First-principles data

We ran PET-OMat-S (machine-learned potential) on HfS₂ [Fd3̄m] (remark: without LO-TO splitting) and found that its top zone-centre optical mode is 326 cm⁻¹. Measurements on HfS2 (1T, P-3m1) find a highest zone-centre phonon of 337.4 cm⁻¹ (single crystal, 300 K, Raman scattering).
We ran LAK on rock-salt BaSe [Fm-3m] (at 0.5 GPa) (remark: without LO-TO splitting) and found that its top zone-centre optical mode is 109 cm⁻¹. In the lab, BaSe (Fm-3m) at ambient pressure shows a highest zone-centre phonon of 100 cm⁻¹ (infrared reflection TO mode).